{"compound": "2H-SnS₂", "space_group": "#164", "system": "-2.4% biaxial strain in the (0001) plane", "method": "r²SCAN+D3(BJ)", "strain energy [meV/atom]": 14.64, "direction-averaged in-plane stress σ_ip (positive for tension) [GPa]": -4.351}
{"compound": "zinc-blende CdTe", "space_group": "F-43m", "method": "GGA-PBE", "remark": "without LO-TO splitting", "highest Γ-point phonon frequency [cm^-1]": 132, "lab value": "highest zone-centre phonon = 141 cm⁻¹ (Raman scattering)"}